Calculated properties

VCsBr₃ (P6₃/mmc), +3% (0001) biaxial strain
functional: DFT (PBEsol)
net magnetic moment: 0.60 μB per atom

Ru2CoPd (P4/mmm), on the lattice of Fe2CoPd
functional: DFT-LDA
remark: doubtful
net magnetic moment: 0.31 μB per atom

CoNi3O4 (Cmmm), +3% uniaxial strain along [001], other dimensions held
functional: AM05
net magnetic moment: 0.92 μB per atom

CoTi (Pm3̄m)
functional: DFT (PBEsol)
remark: not the ground state; doubtful
net magnetic moment: 0.37 μB per atom

TiCrB3 (Cmcm)
functional: WC
net magnetic moment: 0.19 μB per atom

TlCu6VO8 (Imm2)
functional: DFT (r2SCAN)
net magnetic moment: 0.23 μB per atom

L12 Zn₃Mn (Pm3̄m)
functional: DFT (PBEsol)
remark: not the ground state
net magnetic moment: 0.57 μB per atom

Mn₆SiSnC₂ (P4/mmm), keeping the Mn₆GaSnC₂ lattice
functional: rSCAN
net magnetic moment: 1.55 μB per atom

AgNiAu₂ (F4̄3m), keeping the Cu₂NiAg lattice
functional: DFT (PBEsol)
net magnetic moment: 0.00 μB per atom

FeCo (Cmmm), +1.5% axial strain in the [100] direction
functional: DFT (PBE)
net magnetic moment: 2.17 μB per atom
experiment: unstrained FeCo (Pm-3m): saturation moment per atom 2.42 μB (ordered alloy)

NiFe (R-3m)
functional: DFT (PBEsol)
net magnetic moment: 1.57 μB per atom
experiment: Fe0.5Ni0.5 (alloy, Fm-3m): saturation moment per atom 1.69 μB (experimental value quoted from Swartzendruber et al.)

MnTaB₂ (Amm2)
functional: DFT (PBEsol)
net magnetic moment: 0.41 μB per atom

Ni₂CoMn (Pmm2), -4.5% (001) biaxial strain
functional: AM05
net magnetic moment: 1.00 μB per atom

Co₃SeGe₂S (R3m), keeping the Co₃SeSn₂S lattice
functional: DFT (PBEsol)
net magnetic moment: 0.07 μB per atom

CrCuK₄S₄ (I222)
functional: DFT-LDA
net magnetic moment: 0.30 μB per atom

CoCu₂O₂F (P3̄m1)
functional: PBE+U
net magnetic moment: 0.33 μB per atom

FeCaSi₂O₆ hedenbergite
functional: PBE+U
net magnetic moment: 0.40 μB per atom

Fe3Co2Ni7 (P-4m2)
functional: DFT (PBE)
net magnetic moment: 1.32 μB per atom

gamma′-Fe₄C
functional: DFT (PBEsol)
net magnetic moment: 1.58 μB per atom

Ba2Cr2O5 (Pbam)
functional: PBE+U
net magnetic moment: 0.00 μB per atom

Fe2Co6NiSi3 (I4/mmm), +2% uniaxial strain along [100]
functional: DFT (PBE)
net magnetic moment: 1.02 μB per atom

Ni₂PtMn (Pmm2), -2% (001) biaxial strain
functional: DFT (PBEsol)
net magnetic moment: 1.19 μB per atom

Cu3Au-type PtNi₃
functional: DFT (r2SCAN)
net magnetic moment: 0.68 μB per atom
experiment: saturation moment per atom 0.415 μB (Cu3Au type, 0 K, ordered state)

full-Heusler SnMnNi₂
functional: DFT-LDA
net magnetic moment: 0.95 μB per atom
experiment: saturation moment per atom 1.01 μB (L21)